Calculated properties

## YPaO4 (space group I41/amd), +1.5% biaxial strain in the (001) plane
r²SCAN+D3(BJ) results
lowest zone-centre optic mode frequency (negative when imaginary): 134.2 cm^-1
average high-frequency dielectric constant: 5.014
direction-averaged n(0): 2.239
Δn (n_e − n_o): 0.028

## GaCu₂Sr (space group R3̄m, no. 166)
PBEsol results
cell volume per atom: 20.3 Å³/atom
experiment: volume 20.96 Å³/atom (diffraction)

## ordered Mg₀.₆₂₅Zn₀.₃₇₅O (space group R3m, no. 160), -2.25% biaxial strain in the (0001) plane
PET-OMAD-S+D3(BJ) (machine-learned potential) results
strain energy: 11.62 meV atom⁻¹
average in-plane normal stress (+ tensile, − compressive): -9.071 GPa

## InBP2 (space group P-4m2)
PBE results
cell volume per atom: 18.1 Å³/atom

## Sn₃HfO₈ (space group I4̄2m, no. 121), at 10 GPa
HSE06@PBE results
calculated band gap: 3.72 eV

## AgAl (space group C2/m, no. 12), +1% biaxial strain in the (100) plane
PET-MAD-S 1.6 (machine-learned potential) results
cell volume per atom: 16.5 Å³/atom
experiment: unstrained AgAl (R-3m): volume 17.18 Å³/atom (diffraction)

## TiWSi4 (space group Amm2)
PET-MAD-S 1.6 (machine-learned potential) results
bulk modulus K: 159 GPa

## hcp copper (space group P6₃/mmc, no. 194), at 4.5 GPa
AM05 results
average DOS within approximately ±0.2 eV of the Fermi level: 0.317 states/eV per atom
⟨v_F⟩: 9.665 10⁵ m/s

## SbI3Cl8 (space group P-1), +1% uniaxial strain along [100]
r²SCAN+D3(BJ)-ATM results
remark: doubtful
electron effective mass m*: 2.75 m_0

## ordered In₀.₅Al₀.₅Sb (space group P4̄m2, no. 115)
PET-OMat-S (machine-learned potential) results
elastic stiffness constant C44: 29.71 GPa
Voigt-Reuss-Hill Poisson ratio ν_VRH: 0.278
Vickers hardness (empirical model): 3.375 GPa
longitudinal sound velocity v_l (polycrystalline): 3.886 km/s
isotropic aggregate V_S: 2.154 km/s
Debye temperature from elastic wave velocities: 222.2 K

## ordered In₀.₅Al₀.₅P (space group P4̄m2, no. 115)
PW91 results
calculated min. direct gap: 1.633 eV
experiment: In0.5Al0.5P (alloy, F-43m): smallest direct gap 2.69 eV (film, 5 K)

## FeNi₃ (space group C2/m, no. 12)
PBEsol results
cell length a: 8.171 angstrom
b lattice parameter: 2.459 angstrom
length of lattice vector c: 4.278 angstrom
density ρ: 9.098 g/cc
⟨d_NN⟩: 2.458 angstrom
conventional-cell β: 99.95 deg

## Mg2HfSiO6 (space group R3)
MACE-MPA-0 (machine-learned potential) results
enthalpy of formation: -3.05 eV/atom

## W₃Ti₂HfN₆ (space group P3m1, no. 156)
PBE results
average DOS within approximately ±0.4 eV of the Fermi level: 0.376 states/eV per atom

## rock-salt AgBr (space group Fm-3m), started as rocksalt
r2SCAN results
cell length a: 5.785 angstrom
density ρ: 6.443 g/cc
⟨d_NN⟩: 2.892 angstrom
min. NN distance for Ag: 2.892 angstrom
experiment: a = 5.755 Å (rock salt, 298 K), density 6473 kg/m³ (cubic, 293 K)

## Sn₈AuPd (space group C222, no. 21), +0.8% uniaxial strain along [010]
PBEsol results
cell volume per atom: 24.2 Å³/atom

## NbVO₄ (space group Cmmm, no. 65), -1.2% uniaxial strain along [100]
PBEsol results
magnetization M: 0.30 μB per atom

## AgCuIn (space group I4mm)
PBEsol results
cell length a: 3.311 angstrom
length of lattice vector c: 8.948 angstrom
density ρ: 9.690 g/cc
⟨d_NN⟩: 2.724 angstrom

## YScInN3 (space group P3m1), +1.5% shear strain between [11-20] and [1-100]
vdW-DF2 results
remark: doubtful
electron effective mass m*: 0.51 m_0

## GaP (space group P-6m2)
PET-OMAD-S (machine-learned potential) results
cell volume per atom: 17.1 Å³/atom
experiment: GaP (F-43m): volume 20.24 Å³/atom (diffraction)

## 4H-zinc sulfide
r2SCAN results
cell volume per atom: 19.6 Å³/atom
experiment: volume 19.81 Å³/atom (4-layer polytype, diffraction)

## ordered Cd₀.₅Mg₀.₅SnO₃ (space group R3, no. 146), -1.2% biaxial strain in the (11-20) plane
PBE results
electron effective mass m*: 0.22 m_0

## Pt (platinum)
r2SCAN results
average DOS within approximately ±0.2 eV of the Fermi level: 1.742 states/eV per atom
⟨v_F⟩: 4.293 10⁵ m/s
G_VRH: 55.32 GPa
isotropic Young's modulus in the Voigt–Reuss–Hill (VRH) scheme: 155.4 GPa
elastic stiffness constant C11: 332.2 GPa
elastic stiffness constant C12: 242.4 GPa
experiment: shear modulus 64 GPa (fcc), Young's modulus 168 GPa (293 K), C11 346.7 GPa (fcc, 298 K), C12 250.7 GPa (cubic, single crystal)

## Cu₃Sr₂O₄Br₂ (space group I4/mmm, no. 139), +1% uniaxial strain along [001]
r2SCAN results
average DOS within approximately ±0.4 eV of the Fermi level: 0.177 states/eV per atom
spin polarization ratio near the Fermi energy: 15.22 %
largest local magnetic moment (spin contribution): 0.623 μ_B